First-principles data

Within PBE+D4, NaH [Fm-3m] is found to have a theoretical bandgap energy of 3.80 eV.
trigonal ordered Cd₀.₅Zn₀.₅S₀.₅Se₀.₅ [P3m1] was studied in r2SCAN+rVV10 (remark: doubtful: it includes the strain energy of another functional's geometry), where its formation enthalpy equals -0.80 eV per atom.
tetragonal RuFe₂Ni [P4/mmm] (at 20 GPa) was studied in TPSS, where its electronic density of states near the Fermi level (within about 0.2 eV) equals 1.067 states/eV per atom, its spin polarisation in the vicinity of the Fermi level equals -10.29 % and its largest on-site spin moment equals 2.193 Bohr magnetons.
Within PBEsol, cubic LaPb₃ [Pm3̄m] (remark: doubtful) is found to have an electronic density of states near the Fermi level (within about 0.2 eV) of 0.664 states/eV per atom and an avg. Fermi velocity vF of 5.247 10⁵ m/s.
Within PBE, a 2D sheet of TiSnF₈ is found to have a unit cell dimension a of 5.722 Å, an avg. NN distance rNN of 1.887 Å, a thickness d from the bottommost to the topmost atom of 3.795 Å, a shortest bond length from F to its first coordination sphere of 1.782 Å and a longest F–X distance (X = first-shell neighbor) of 2.087 Å.
Mo2Se3Te [P-3m1] was studied in GLLB-SC, where its electron effective mass m* equals 0.67 m_0.
orthorhombic Ca₂MgPdCd [Imm2] was studied in PET-OMat-S (machine-learned potential), where its bulk elastic modulus equals 40 GPa.
Within PBEsol, rhombohedral ordered GaP₀.₃₇₅As₀.₆₂₅ [R3m] is found to have a volume per atom of 21.7 A^3/atom.
When unstrained VSi2 (P6222) is measured, the band gap is 0 eV (a metal, no gap). Within PBEsol, C40 VSi₂ [P6₄22] (-0.8% uniaxial strain along [11-20]) is found to have a theoretical bandgap energy of 0.00 eV.
Sc4InAlN6 [Cm] was studied in PBEsol, where its volume per atom equals 11.0 A^3/atom.
In experiments on InF3 (R-3c), the volume is 15.19 Å³/atom (diffraction). trigonal InF₃ [P3̄m1] was studied in r²SCAN, where its volume per atom equals 12.8 A^3/atom.
SnCdTe2 [P-6m2] (at 6 GPa) was studied in rev-vdW-DF2, where its theoretical bandgap energy equals 0.00 eV.
TiSn2SSe5 [P3m1] was studied in LDA, where its isotropic shear modulus μ (Hill approximation) equals 22.92 GPa, its Young's modulus (Voigt–Reuss–Hill average) equals 57.88 GPa, its elastic stiffness c11 equals 123.4 GPa, its elastic stiffness c12 equals 32.79 GPa, its elastic stiffness c13 equals 20.49 GPa and its elastic stiffness c33 equals 37.14 GPa.
Within GFN1-xTB (tight binding), trigonal Al₆P₅N [P31m] (+2.4% biaxial strain in the (0001) plane, other dimensions held) is found to have an energy difference ΔE with respect to the unstrained lattice of 11.98 meV/atom and an average in-plane normal stress (+ tensile, − compressive) of 3.789 GPa.
Within PBEsol, AuAgMg2 [P4/mmm] is found to have a calculated density of 8.420 g/cm^3, an avg. NN distance rNN of 2.830 Å, a unit cell dimension a of 4.567 Å, a lattice parameter c of 3.341 Å and an average nearest-neighbor distance at the 12-coordinate Mg site of 2.963 Å.
trigonal ordered Mg₀.₇₅Zn₀.₂₅S [P3m1] was studied in LDA, where its theoretical bandgap energy equals 2.66 eV.